DFT results

Formula & Symmetry & System & Method & Remark & Result & expt. \\
\hline
Pb2FeWO6 & Fm-3m & - & TASK & - & net magnetization 0.40 μ_B/atom & - \\
TaMoCo4Al2 & P4/mmm & - & DFT-PBEsol & - & mass per unit volume 9.392 g/cm3; nearest-neighbor distance averaged over all atoms 2.528 Å; lattice parameter a 4.130 Å; cell parameter along the c axis 5.873 Å; mean bond length between the Mo site and its 8 nearest neighbours 2.523 Å & - \\
B2 PbSe & - & - & DFT (LDA) & - & calculated band-gap energy 0.00 eV & PbSe (NaCl type, Fm-3m): band gap = 0.26 eV (at L) \\
C4H12P10S8 & P-1 & under an applied pressure of 2 GPa & rVV10 & - & softest optical mode frequency at q = 0 (negative if unstable) 50.65 1/cm & - \\
Co8BC3 & C2/m & ferromagnetic & HSE12 & doubtful & net magnetization 0.76 μ_B/atom & - \\
2H-SrNiO3 & - & -3% uniaxial deformation along [1-100] & DFT-HSE06 & - & mean strain normal to the load axis 0.667 % & - \\
Y2Pt5P2 & P4/mmm & - & DFT-PBEsol & - & E_form -1.04 eV/atom & - \\
Co2PdPtFe8 & C2/m & - & DFT-PBEsol & - & electronic density of states near the Fermi level (within about 0.4 eV) 1.014 states/eV per atom; DOS spin polarization near E_F -39.61 %; largest single-site spin moment (m_max) 2.648 Bohr magnetons & - \\
IrCo8 & I4/mmm & - & DFT-PBEsol & doubtful & MCA energy (positive for easy-axis anisotropy) 0.104 meV atom⁻¹ & - \\
IrNi2Sn & P4/mmm & - & TASK & - & electronic density of states near the Fermi level (within about 0.2 eV) 0.948 states/eV per atom; avg. Fermi velocity v_F 2.314 10⁵ m/s & - \\
Co5Ni3 & Cmmm & +1.5% uniaxial deformation along [100] & SCAN+rVV10 & doubtful: the run may have ended in a false, metastable or unconverged electronic or spin state & electronic density of states near the Fermi level (within about 0.2 eV) 0.807 states/eV per atom; DOS spin polarization near E_F -66.77 %; largest single-site spin moment (m_max) 1.978 Bohr magnetons & - \\
TiWAl10 & P312 & - & SCAN+rVV10 & doubtful & largest single-site spin moment (m_max) 0.753 Bohr magnetons & - \\
Sn3TeS3Se2 & P3m1 & - & r2SCAN+D3(BJ) & - & cell volume per atom 25.5 Å^3/atom & - \\
MgY5Mn3Ni3 & Imm2 & - & HISS & - & electronic density of states near the Fermi level (within about 0.4 eV) 0.293 states/eV per atom; DOS spin polarization near E_F 69.03 %; largest single-site spin moment (m_max) 4.477 Bohr magnetons & - \\
In2Al2STe3 & P3m1 & - & r2SCAN+D3(BJ) & - & harmonic mean of the directional hole effective masses 0.298 m_0 & - \\
WGe2 & P6_222 & - & DFT-PBEsol & - & electronic density of states near the Fermi level (within about 0.2 eV) 0.300 states/eV per atom & - \\
antiperovskite Li3SeH & - & biaxially strained by +1% in the (111) plane, cell otherwise fixed & SG4 & - & E_strain 0.517 meV atom⁻¹; average in-plane stress (tensile positive) 1.071 GPa & - \\
PbCd3Se2S2 & P1 & P1-ordered, unlike-pair fraction 68% & MVS & - & calculated band-gap energy 1.88 eV & - \\
KAlZr2O6 & Pmmm & - & SevenNet-l3i5+D3(BJ) (machine-learned potential) & - & bulk elastic modulus 150 GPa & - \\
IrBiSe & P2_13 & - & MS1 & - & harmonic mean of the directional hole effective masses 0.344 m_0 & - \\
Cs2HgSe2 & C2/m & - & DFT-r2SCAN & - & E_form -1.02 eV/atom & - \\
YCo2Si2 & Fmmm & at the lattice parameters of UCo2Si2 & DFT-PBEsol & - & nearest-neighbor distance averaged over all atoms 2.383 Å; mean bond length between the Y site and its 16 nearest neighbours 3.010 Å & - \\
TiTa4Cr5 & P4/mmm & - & r2SCAN-L & - & E_form 0.04 eV/atom & - \\
ZrTeSe4 & C2/m & -1.5% biaxial strain in the (100) plane & HSE06+D3 & doubtful & m_e* 0.19 m_0 & - \\
Zr2OsCo & R-3m & -1.5% biaxial strain in the (110) plane & DFT-r2SCAN & not the ground state & electronic density of states near the Fermi level (within about 0.4 eV) 0.510 states/eV per atom; largest single-site spin moment (m_max) 1.574 Bohr magnetons; E_strain 7.168 meV atom⁻¹; average in-plane stress (tensile positive) -4.598 GPa & - \\
MgHg2ZnTe4 & R3m & - & DFT-PBEsol & - & E_form -0.36 eV/atom & - \\
Ni2VPO7 & Cm & moments aligned in the same direction & DFT-r2SCAN & - & net magnetization 0.36 μ_B/atom & - \\
Ga2Bi2Se5 & P-3m1 & - & rev-vdW-DF2 & - & cell volume per atom 25.4 Å^3/atom & - \\
Ga3Al5N7As & P3m1 & - & PET-OMat-S (machine-learned potential) & - & softest optical mode frequency at q = 0 (negative if unstable) 28.63 1/cm & - \\
MoP2 & C2/m & - & DFT-PBEsol & - & bulk elastic modulus 196 GPa & MoP2 (Cmc21): bulk modulus = 238 GPa (equation-of-state fit to compression data) \\
Tl4MnSnF12 & R-3m & +0.5% biaxial strain in the (0001) plane & DFT-PBEsol & - & net magnetization 0.17 μ_B/atom & - \\
NiTa2Cl12 & P-1 & -3.6% uniaxial deformation along [100] & r2SCAN+rVV10 & - & lattice parameter a 5.799 Å; cell length b 6.474 Å; cell parameter along the c axis 10.71 Å; mass per unit volume 4.090 g/cm3; nearest-neighbor distance averaged over all atoms 2.329 Å; shortest Ta–neighbor distance in the first coordination shell 2.259 Å & - \\